Calculations on SiO2 (P21/c) (+0.75% isotropic strain within the (100) plane) with PBEsol (remark: without LO-TO splitting) yield a highest optical phonon frequency at Γ of 1187 cm⁻¹. Measurements on unstrained SiO2 (rutile (stishovite), P42/mnm) find a highest zone-centre phonon of 967 cm⁻¹ (Raman scattering). Calculations on AuAlS2 (P2/c) (uniaxially strained by +0.75% along [001]) with PBEsol yield an atomic volume of 18.5 Å^3/atom. Calculations on HfPdCuSn (F-43m) with HSE06 (remark: without LO-TO splitting) yield a highest optical phonon frequency at Γ of 148 cm⁻¹. With r2SCAN, we obtain for Ag2HgBr2I2 (P1) (remark: without LO-TO splitting) a highest optical phonon frequency at Γ of 143 cm⁻¹. With PET-OMat-S (machine-learned potential), we obtain for MgCd4Se2Te3 (R3m) a shear modulus (VRH average) of 13.43 GPa, an E_VRH of 36.00 GPa, an elastic stiffness coefficient c11 of 59.13 GPa, an elastic stiffness coefficient c12 of 28.30 GPa, an elastic stiffness coefficient c13 of 24.76 GPa and an elastic stiffness coefficient c33 of 64.08 GPa. Calculations on IrLiIn2 (Fm-3m) with BEEF-vdW yield an atomic volume of 17.7 Å^3/atom. In the lab, IrLiIn2 (Fm-3m) shows a volume of 16.88 Å³/atom (diffraction). Calculations on La2Zn2AsSbO2 (P4mm) with GAM yield a Debye characteristic temperature from elastic data of 250.2 K. With PBEsol, we obtain for LaInS3 (Pnma) a bulk modulus B0 of 70 GPa. With mBEEF, we obtain for PbHfO3 (P21/m) a heat of formation of -2.74 eV per atom. Calculations on Cd4S2TeSe (I-4m2) with PBEsol yield an electronic density of states near the Fermi level (within about 0.4 eV) of 0.295 states/eV per atom and a largest normal-mode wavenumber at the simulation cell's Brillouin-zone center of 255.5 cm⁻¹. With SevenNet-l3i5+D3(BJ) (machine-learned potential), we obtain for In4GaP2Sb3 (R3m) a minimum optical phonon frequency ω_min at the Γ point (imaginary modes negative) of 19.82 cm⁻¹. With HSEsol, we obtain for Sr2MgAu (Amm2) a theoretical bandgap of 0.00 eV.